Task: estimate the r2SCAN+D3(BJ) result for Zr3S4Te2 (P3m1, #156) ((0001) in-plane biaxial strain of -1%).
Answer: cell volume per atom 25 A^3/atom

Task: estimate the DFT (LDA) result for Ti2CN (Pmmn).
Answer: cell volume per atom 9 A^3/atom

Q: What does r2SCAN+rVV10 give for FrCoF6 (R-3)?
A: The cell volume per atom is 16 A^3/atom.

Task: estimate the PET-OMAD-S (machine-learned potential) result for CaAu2GaAl (I-4m2, #119).
Answer: cell volume per atom 20 A^3/atom

Q: What does MACE-MPA-0 (machine-learned potential) give for HfTi2B6 (P6/mmm, #191)?
A: The cell volume per atom is 9 A^3/atom.

Q: What does r2SCAN+D3(BJ)-ATM give for CsNa2LaCl6 (R3, #146)?
A: The cell volume per atom is 30 A^3/atom.

Task: estimate the DFT (PBEsol) result for TiVSi (P4/nmm, #129) (uniaxially strained by +1% along [100]).
Answer: cell volume per atom 14 A^3/atom

Q: What does DFT (PBEsol) give for KLi6AsO6 (R-3m, #166)?
A: The cell volume per atom is 9 A^3/atom.

Task: estimate the PET-OMat-S (machine-learned potential) result for Ni2CuSn (P6_3/mmc, #194).
Answer: cell volume per atom 14 A^3/atom
When Ni2CuSn (Fm-3m) is measured, the volume is 13.05 Å³/atom (diffraction).

Q: What does AM05 give for RhLi2Ga (P4/mmm, #123)?
A: The cell volume per atom is 13 A^3/atom.
In experiments on RhLi2Ga (F-43m), the volume is 13.72 Å³/atom (diffraction).

Task: estimate the MACE-MPA-0 (machine-learned potential) result for Al4SnO8 (C2/m, #12).
Answer: cell volume per atom 11 A^3/atom

Task: estimate the PET-OMat-S (machine-learned potential) result for LiCuIn2Se4 (I-42m).
Answer: cell volume per atom 26 A^3/atom

Task: estimate the PET-OMAD-S (machine-learned potential) result for Ag3Cu (Pm-3m).
Answer: cell volume per atom 15 A^3/atom

Q: What does DFT (r2SCAN) give for β-Sn (I41/amd) (+1% uniaxial strain along [001])?
A: The cell volume per atom is 28 A^3/atom.
In the lab, unstrained Sn (I41/amd) shows a volume of 27.06 Å³/atom (298 K, diffraction).

Q: What does rVV10 give for V4ZrS5Se5 (P3m1, #156)?
A: The cell volume per atom is 20 A^3/atom.

Q: What does r2SCAN+D3(BJ) give for ordered InTe0.25Se0.5S0.25 (Cm, #8)?
A: The cell volume per atom is 30 A^3/atom.

Task: estimate the DFT (PBEsol) result for Al2GaB6 (R-3m, #166).
Answer: cell volume per atom 9 A^3/atom

Task: estimate the hybrid DFT (HSE06) result for PdNiGe (P4/nmm) (+1.5% uniaxial strain along [110]).
Answer: cell volume per atom 13 A^3/atom

Task: estimate the hybrid DFT (HSE06) result for ScAsSe (I4/mmm).
Answer: cell volume per atom 19 A^3/atom

Task: estimate the r2SCAN+rVV10 result for ScZrRuPt (F-43m, #216).
Answer: cell volume per atom 17 A^3/atom

Task: estimate the DFT (r2SCAN) result for Ga8Sb7As (F-43m).
Answer: cell volume per atom 28 A^3/atom

Q: What does SevenNet-l3i5 (machine-learned potential) give for ordered Sc0.25Al0.75N (P3m1, #156)?
A: The cell volume per atom is 12 A^3/atom.

Task: estimate the DFT (LDA) result for LaNiO2 (P4/mmm).
Answer: cell volume per atom 12 A^3/atom

Task: estimate the hybrid DFT (HSE06) result for InGaAlSb3 (Cc, #9).
Answer: cell volume per atom 31 A^3/atom